A (010) slab of ordered In0.5Ga0.25Al0.25Sb [Cm] (t_film = 4.5 Å) was studied in DFT (r2SCAN), where its surface energy per unit area equals 0.42 J/m^2.
Within DFT (PBE), CdTe is found to have a bulk elastic modulus of 39 GPa. In the lab, CdTe (F-43m) shows a bulk modulus of 43.7 GPa.
SrLiSb [Pnma] was studied in PET-OMAD-S (machine-learned potential), where its E_f equals -0.99 eV per atom.
Ta2NbGe6 [C222] was studied in DFT (PBE), where its density of states N(E) averaged over approximately EF ± 0.2 eV equals 0.393 states/eV per atom.
Within DFT-LDA, W_Hf in C15 V2Hf (12.5% W substitution) is found to have a density of states N(E) averaged over approximately EF ± 0.4 eV of 1.606 states/eV per atom.
A (100) slab of VTiO4 [Pmn21] (t_film = 4.4 Å) was studied in DFT (r2SCAN) (remark: doubtful: it includes the strain energy of another functional's geometry), where its surface energy per unit area equals 1.54 J/m^2.
Within Vashishta (force field), orthorhombic tridymite (SiO2) [C2221] is found to have an average volume per atom of 14.4 A^3/atom. In the lab, SiO2 (C2221) shows a volume of 15.08 Å³/atom (diffraction).
Within DFT (PBEsol), a sheet of ScSbS3 (remark: doubtful) is found to have an E_vac − E_CBM of 5.24 eV.
Within AM05, a neutral Pd vacancy in kotulskite (PdTe) [P63/mmc] (32-atom cell) is found to have a density of states N(E) averaged over approximately EF ± 0.4 eV of 0.508 states/eV per atom.
A (101) slab of defect stannite In2ZnSe4 (t_film = 15.7 Å) was studied in DFT (PBE), where its E_vac − E_CBM equals 4.87 eV.
Sb substituting for Cd (site 1 of 4) in Cd4Se3Te [Cm] (25% Sb) was studied in PBE+D3(BJ), where its computed maximum gap around the Fermi energy equals 0.367 eV and its computed energy gap between occupied and unoccupied states equals 0.000 eV.
Within EAM (force field), a (11-20) slab of ZrMg [R-3m] (t_film = 7.6 Å) is found to have a surface energy per unit area of 1.43 J/m^2.
ordered Ge0.5Si0.5O2 [P-421m] was studied in DFT (PBEsol), where its cell parameter a equals 4.309 Å and its length of lattice vector c equals 5.576 Å.
Within vdW-DF2, neutral O_i in ZrHf5N6 [P2/m] (24-site supercell) is found to have a density of states N(E) averaged over approximately EF ± 0.4 eV of 0.266 states/eV per atom.
As substituting for Te in a sheet of Sb2Se2Te (1 in 7) was studied in hybrid DFT (HSE06) (remark: doubtful: the k-mesh, or the interpolation on it, may be too coarse), where its computed maximum gap around the Fermi energy equals 0.876 eV, its total spin magnetic moment of the cell equals 1 μB and its maximum site-projected spin moment equals 0.086 μB.
Within PET-MAD-S 1.6 (machine-learned potential), As_P in ordered Ga0.5Al0.5P0.5Sb0.5 [R3m] (site fraction 1/7) is found to have a substitution energy E_sub of -0.07 eV.